rhombohedral In₄Se₂S (R3̄m), pressurized to 1.5 GPa by DFT (LDA) => density of states within about 0.2 eV of the Fermi level 0.408 states/eV per atom
Ge2STe (R-3m) by GW (G0W0@r²SCAN) => calculated band gap 0.26 eV
orthorhombic V₂Hf₂C₃N (Pmmm) by DFT-r2SCAN => density of states within about 0.2 eV of the Fermi level 0.376 states/eV per atom
monoclinic MnCa₂N₂ (C2/m) by DFT-r2SCAN (remark: not the ground state; doubtful: the cell isn't fully relaxed) => net magnetic moment 0.58 μB per atom
hexagonal lead monotelluride (P6₃/mmc), [112̄0] axis strained uniaxially by -0.8% by DFT-PBEsol (remark: without LO-TO splitting) => highest zone-center phonon frequency 108 cm⁻¹ [measured: unstrained PbTe (Fm-3m): highest zone-centre phonon = 31.69 cm⁻¹ (300 K, zone-centre TO phonon)]
monoclinic ordered In₀.₂₅Ga₀.₇₅Te₀.₂₅Se₀.₇₅ (Cm) by r²SCAN+D3(BJ) => hole mass (harmonic mean over directions) 0.294 m_e
SO3 (P21/c), +1.5% biaxial strain in the (001) plane by SevenNet-l3i5+D3(BJ) (machine-learned potential) (remark: without LO-TO splitting) => highest zone-center phonon frequency 1430 cm⁻¹
Mn2Co4In5Ga (I4/mmm) by HSEsol (remark: doubtful) => volume 16.3 Å³ per atom